Task: estimate the r2SCAN+rVV10 result for Bi16CrMg7Ca16 (#1).
Answer: net magnetic moment 0.00 μB per atom

Q: What does DFT (r2SCAN) give for scheelite-type HfSiO4 (I41/a)?
A: The volume is 9.7 Å³ per atom.
In the lab, HfSiO4 (I41/amd) shows a volume of 10.73 Å³/atom (diffraction).